With PET-MAD-S 1.6 (machine-learned potential), we obtain for Au5Sn (R32, rhombohedral) a bulk modulus K of 109 GPa.
Calculations on HfSSe (R3m, rhombohedral) with rev-vdW-DF2 yield a bulk modulus K of 39 GPa.
With PET-OMat-S (machine-learned potential), we obtain for NiMo2 (I4/mmm, tetragonal) a bulk modulus K of 217 GPa.
With SevenNet-0 (machine-learned potential), we obtain for Co8Ge5Si3 (R3, rhombohedral) a bulk modulus K of 166 GPa.
With SevenNet-0 (machine-learned potential), we obtain for MgO a bulk modulus K of 130 GPa. As measured, it has a bulk modulus of 160.3 GPa (ground-state structure, not zinc-blende).
With PET-OMat-S (machine-learned potential), we obtain for YPt2Ga2 (I4/mmm, tetragonal) a bulk modulus K of 116 GPa.
Calculations on galena (PbS) (Fm-3m) with r²SCAN yield a bulk modulus K of 61 GPa. Experimentally, PbS (Fm-3m) has a bulk modulus of 62 GPa (cubic, polycrystal, 293 K).
Calculations on Li2GaScO4 (C2/m, monoclinic) with PET-OMat-S (machine-learned potential) yield a bulk modulus K of 106 GPa.
Calculations on GaAl2As2Bi (P3m1) (on the lattice of GaAl2As2Sb) with DFT-LDA yield a bulk modulus K of 69 GPa.
Calculations on Co3Pt3Al2 (Fmmm) with MACE-MPA-0 (machine-learned potential) yield a bulk modulus K of 207 GPa.
With rev-vdW-DF2, we obtain for Nb a bulk modulus K of 177 GPa. As measured, Nb (Im-3m) has a bulk modulus of 170 GPa.
With revPBE, we obtain for rock-salt HfN a bulk modulus K of 261 GPa. In experiments on HfN (Fm-3m), the bulk modulus is 260 GPa.